DFT results

According to HISS, SnSi$_5$C$_6$ (No. 25) has a calculated band gap of 2.10 eV. At the GW (G₀W₀@PBE) level, CsYHgBr$_6$ (No. 149) (under 3 GPa) shows a calculated band gap of 3.47 eV. According to HISS, RhLiCu$_4$ (No. 216) has a calculated band gap of 0.00 eV. At the HSE06 level, Cs$_2$BaCl$_2$Br$_2$ (No. 139) shows a calculated band gap of 5.40 eV. According to r²SCAN+SOC, CuZn$_3$Te$_4$ (No. 215) ((110) plane strained biaxially by +2%, remaining dimensions unchanged) has a calculated band gap of 0.00 eV. At the SCAN level, TaNiCuAl (No. 216) shows a calculated band gap of 0.00 eV. Experimentally, BiYO3 (defective fluorite-type cubic, Fm-3m) has a smallest direct gap of 3.6 eV (film, spectroscopic ellipsometry and optical transmission). At the SG4 level, BiYO$_3$ (No. 148) shows a calculated band gap of 2.60 eV. Experiment gives unstrained YSi2 (phase not stated) a band gap of 0 eV (metallic, no gap). According to HISS, ThSi2-type YSi$_2$ (uniaxial [100] strain of -1.5%) has a calculated band gap of 0.00 eV. At the HISS level, SrPd2Pt2Ag (Imm2) shows a calculated band gap of 0.00 eV. At the r2SCAN level, Cd$_5$PbSSe$_5$ (No. 146) (cell parameters taken from Cd$_5$HgSSe$_5$) (remark: doubtful: a control may not isolate what it is meant to, or may not be quite as described) shows a calculated band gap of 0.75 eV. At the HSE06 level, AgPbSeF (No. 129) shows a calculated band gap of 1.99 eV. According to B1WC, Mg$_2$LuNbO$_6$ (No. 146) has a calculated band gap of 5.25 eV.